compound & space group & method & remark & highest phonon wavenumber at q = 0 (without LO–TO splitting) [cm^-1] & measured \\
\hline
Pb$_2$Al$_2$O$_5$ & C2/c, #15 & DFT-r2SCAN & without LO-TO splitting & 915 & - \\
LuNiAs & F$\bar{4}$3m, #216 & r2SCAN+rVV10 & without LO-TO splitting & 202 & - \\
Cs3LaI4Br2 & P-4 & r2SCAN+rVV10 & without LO-TO splitting & 160 & - \\
beryllium diphosphide & I4$_1$/amd, #141 & DFT-HSE06 & without LO-TO splitting & 706 & - \\
Pb$_3$(CN$_2$)S$_2$ & C2/m, #12 & r2SCAN+rVV10 & without LO-TO splitting & 2061 & - \\
Na$_2$LiGaF$_6$ & R3, #146 & DFT-r2SCAN & without LO-TO splitting & 556 & - \\
CuIn5S8 & F-43m & DFT-r2SCAN & without LO-TO splitting & 361 & CuIn5S8 (thiospinel, F-43m): highest zone-centre phonon = 360 cm⁻¹ (film, 300 K, Raman) \\
La$_2$HgO$_2$Se$_2$ & P4$_2$/nmc, #137 & DFT-r2SCAN & without LO-TO splitting & 530 & - \\
NaLi(NO$_3$)$_2$ & R$\bar{3}$, #148 & DFT-r2SCAN & without LO-TO splitting & 1404 & - \\
CsLuCdTe$_3$ & Cmcm, #63 & r2SCAN+rVV10 & without LO-TO splitting & 172 & - \\
Na$_3$CoH$_6$ & R$\bar{3}$, #148 & DFT-r2SCAN & without LO-TO splitting & 1971 & - \\
Ca$_4$SbAsO & I4mm, #107 & DFT-r2SCAN & without LO-TO splitting & 378 & - \\